We ran HSE06 on orthorhombic AlGa3Si2O10 (Pnn2) and found that its calculated band gap is 5.68 eV.
We ran r2SCAN on rhombohedral CdSiF6 (R-3) and found that its calculated band gap is 5.97 eV.
We ran optB86b-vdW on trigonal Sn3Pt2S8Se2 (P3m1) and found that its calculated band gap is 0.22 eV.
When Li3YAs2 (P-3m1) is calculated with HSE06, the calculated band gap is 0.68 eV.
We ran r2SCAN+D3(BJ) on tetragonal LiBSe2 (I-42d) and found that its calculated band gap is 2.34 eV.
We ran PBEsol on Ti2Pt2GeSi (R3m) (-0.75% uniaxial strain along [0001]) and found that its calculated band gap is 0.86 eV.
In the lab, AlPO4 (phase not stated) shows an optical gap of 8.1 eV. We ran QSGW on beta-cristobalite AlPO4 (F-43m) and found that its calculated band gap is 10.18 eV.
In experiments on AgAlS2 (I-42d), the band gap is 3.13 eV (single crystal, room-temperature gap). We ran PBEsol on chalcopyrite silver aluminum sulfide and found that its calculated band gap is 1.81 eV.
We ran r2SCAN on tetragonal Rh2PdAl3 (P4/mmm) and found that its calculated band gap is 0.00 eV.
When rhombohedral MgY2HfO6 (R-3) is calculated with r2SCAN, the calculated band gap is 5.12 eV.
When monoclinic CoInSi (P21/m) (+1% isotropic strain within the (010) plane) is calculated with PBEsol, the calculated band gap is 0.00 eV.
In experiments on unstrained CrB (orthorhombic, Bf type, Cmcm), the band gap is 0 eV (metallic, no gap). We ran PBEsol on orthorhombic chromium monoboride (+2.4% shear, axes [100] and [010]) and found that its calculated band gap is 0.00 eV.